Compound, Space group, System, experiment, Method, Remark, Calculated bandgap energy [eV]
rock-salt CdS, Fm-3m, +2.4% biaxial strain in the (111) plane, "unstrained CdS (phase not stated): band gap = 2.4 eV (direct, bulk)", SCAN+rVV10, -, 0.54
WCoNi6, Fmmm, -, -, HSE06 hybrid DFT, -, 0.00
CeZnIn, P63/mmc, -, -, PBEsol+SOC, -, 0.00
Ti2Nb2CrN5, R3m, -, -, HSE06 hybrid DFT, -, 0.00
monoclinic InNbO4, -, -2% biaxial strain in the (001) plane, -, HSE06 hybrid DFT, -, 4.98
La2Pt4Al3Si, P-4m2, -, -, HSE06 hybrid DFT, -, 0.00
HfZrSe2Te2, P-3m1, -, -, HSE06 hybrid DFT, doubtful, 0.28
Ga2In2P3As, I-4m2, -, -, optB88-vdW, -, 0.42
CdAsI, P21/m, -3% biaxial strain in the (001) plane, -, TASK, -, 0.00
HfFeIr2Co2Ga2, P-4m2, -, -, mBEEF, -, 0.00
MgAgAlSe3, Cm, "-3% uniaxial strain along [010], other dimensions held", -, evGW0@r2SCAN, -, 2.37
HfAuZn4, P6/mmm, -2.4% uniaxial strain along [0001], -, HSE12, -, 0.00
WCr2PtC, P4/mmm, -, -, AM05, -, 0.00
ordered In0.5Al0.5P, P-4m2, +1% uniaxial strain along [001], "In0.5Al0.5P (zincblende random alloy, F-43m): smallest direct gap = 2.6 eV (film, low-temperature optical absorption)", HSE06@PBE, -, 2.22
BaAgCuBi2, P4/nmm, -, -, DFT-LDA, -, 0.00
TiNbCo2Cu, Cmmm, -, -, HSE06 hybrid DFT, -, 0.00
Li3CeSb2, P-3m1, +2.4% shear strain between [11-20] and [1-100], -, B1WC, -, 0.50
Cu2CdPbTe4, I-42m, -, -, HSEsol, -, 0.00
Nb2WHfO8, Cmmm, on the lattice of Nb2WTiO8, -, r2SCAN meta-GGA, -, 0.00
Ca2Ge3O8, C2/m, -, -, HSE06 hybrid DFT, -, 5.09
TiRh4Zn2Ge, P4/mmm, -1% biaxial strain in the (001) plane, -, HSE06 hybrid DFT, -, 0.00
ZnAl2SnN4, Pm, Pm order with 46% unlike pairs, -, GW (G₀W₀@HSE06), -, 2.60
NbRu, P4/nmm, -, -, DFT (PBEsol), -, 0.00
Li2BeSiTe4, P1, +1.5% biaxial strain in the (001) plane, -, sX-LDA, -, 0.86